{"formula": "AcAgOS", "sg": "P4/nmm", "xc": "Boltzmann equation in r2SCAN", "mean width of the phonons, as a share of their frequency, at 300 K by the Boltzmann equation in r2SCAN [%]": 9.45}
{"formula": "Sc4GeTe4", "sg": "#12", "xc": "r²SCAN", "calculated band gap [eV]": 0.00}
{"formula": "ZnAlPSe", "sg": "#160", "xc": "DD-r2SCANH with spin-orbit coupling", "calculated band gap [eV]": 3.16}
{"formula": "Bi3AsTe3S3", "sg": "#1", "xc": "rev-vdW-DF2", "formation energy [eV per atom]": -0.23}
{"formula": "BaSnGe3O9", "sg": "#188", "case": "gap: HSE06, wavelength: 589, thickness: 500", "xc": "r2SCAN with independent particles and HSE06's gap", "spread of the onset of absorption between polarisations [eV]": 0.35, "absorption coefficient at 589 nm [per μm]": 0.00, "limiting solar efficiency of a film 500 nm thick [%]": 0.0, "electronic permittivity by independent particles": 2.89, "Abbe number": 50.2}
{"formula": "CuAlSeS(010) surface", "sg": "#9", "xc": "r²SCAN", "surface energy [J/m²]": 0.53}
{"formula": "Sb4SiTe7", "sg": "#164", "xc": "r²SCAN", "electron-phonon coupling λ with 0.05 electrons per atom in r2SCAN": 1.29, "logarithmic mean energy of the phonons that couple with 0.05 electrons per atom in r2SCAN [meV]": 7.1, "superconducting temperature by anisotropic theory with 0.05 electrons per atom in r2SCAN [K]": 9.0, "superconducting temperature with 0.05 electrons per atom in r2SCAN [K]": 8.8}
{"formula": "Ba2ZnSb2", "sg": "#72", "xc": "HSE06 with spin-orbit coupling where it matters, at 300 K", "density-of-states mass of the holes in HSE06 [mₑ]": 0.62}
{"formula": "tetragonal Cu2CdGeSe4", "xc": "HSE06", "calculated least direct gap [eV]": 0.93, "calculated band gap with spin-orbit coupling [eV]": 0.85, "density [g/cm³]": 5.58, "energy above competing phases [meV/atom]": -13, "measured": "band gap = 1.29 eV (300 K), band gap = 1.29 eV (stannite, 300 K, indirect), density = 5.45 g/cm³ (α, stannite type)"}
{"formula": "Ti4CoSb2(110) surface", "sg": "#140", "xc": "r2SCAN+rVV10", "surface energy [J/m²]": 1.19}
{"formula": "Mg2MnSbO6", "sg": "P1", "xc": "r2SCAN+U", "density [g/cm³]": 5.03, "energy above competing phases [meV/atom]": 30}
{"formula": "Ge2Te3", "sg": "#12", "xc": "HSE06", "calculated least direct gap [eV]": 1.64}
{"formula": "Hf2SiAs3", "sg": "P-4m2", "xc": "linear response in r2SCAN", "electron-phonon coupling λ": 0.468}
{"formula": "Ba2GeO4", "sg": "#62", "xc": "r2SCAN0", "electronic permittivity": 3.22, "lowest optical vibration at Γ [cm⁻¹]": -8, "highest vibration at Γ, with the longitudinal shift [cm⁻¹]": 838}
{"formula": "V(PO4)F", "sg": "C2/c", "xc": "HSE06", "free path beyond which half of the heat is carried at 300 K by the Boltzmann equation in HSE06 [nm]": 27.8, "share of the heat-carrying phonons' scattering that is by four-phonon collisions at 300 K by the Boltzmann equation in HSE06 [%]": 11.3, "share of the lattice thermal conductivity in HSE06 at 300 K that is left in grains of 50 nm [%]": 60.5}
{"formula": "AgCuZnSnSe4", "sg": "#82", "case": "temperature: 300", "xc": "Boltzmann equation in PET-MAD, on a structure that the potential relaxed and DFT didn't", "share of the lattice thermal conductivity that is tunnelling between modes at 300 K by the Boltzmann equation in a learned potential [%]": 6.79, "share of the heat-carrying phonons' scattering that is by four-phonon collisions at 300 K by the Boltzmann equation in a learned potential [%]": 23.2, "free path beyond which half of the heat is carried at 300 K by the Boltzmann equation in a learned potential [nm]": 73.9, "lattice thermal conductivity along a at 300 K by the Boltzmann equation in a learned potential [W/(m K)]": 1.80, "lattice thermal conductivity along b at 300 K by the Boltzmann equation in a learned potential [W/(m K)]": 1.80, "lattice thermal conductivity along c at 300 K by the Boltzmann equation in a learned potential [W/(m K)]": 1.64}